LDA gives 312 MAX phase Ti3GeC2 an a-axis length of 3.041 Å and a cell length c of 17.542 Å. In the lab, it shows a = 3.08, c = 17.76 Å (MAX phase). vdW-DF2 gives Ga4SnS7 (No. 7) an a-axis length of 7.558 Å, a lattice constant b of 6.600 Å, a cell length c of 12.910 Å and a lattice parameter β of 106.31 deg. Measurements on Ga4SnS7 (Pc) find a = 7.269, b = 6.361, c = 12.408 Å (293 K, X-ray diffraction, on the paper's own axes). optB86b-vdW gives C14 HfAl2 (No. 194) an a-axis length of 5.230 Å and a cell length c of 8.663 Å. When HfAl2 (P63/mmc) is measured, a = 5.23, c = 8.651 Å (Zn2Mg type). BEEF-vdW gives spinel Yb2CdS4 an a-axis length of 11.329 Å. Measurements on Yb2CdS4 (Fd-3m) find a = 11.068 Å (spinel). SCAN gives La3S4 (I-43d) an a-axis length of 8.745 Å. Experimentally, La3S4 (I-43d) has a = 8.724 Å (single crystal, 300 K). r²SCAN+rVV10 predicts that Tl2O3 (No. 206) has an a-axis length of 10.564 Å. In the lab, it shows a = 10.591 Å (cubic). r²SCAN+D4 predicts that alpha-Zr (P63/mmc) has an a-axis length of 3.240 Å and a cell length c of 5.146 Å. When it is measured, a = 3.23, c = 5.13 Å (hexagonal). rev-vdW-DF2 gives Mn3B4 (Immm) an a-axis length of 2.944 Å, a lattice constant b of 2.969 Å and a cell length c of 12.610 Å. Experiment gives it a = 2.96, b = 3.032, c = 12.86 Å (diffraction, on the paper's own axes).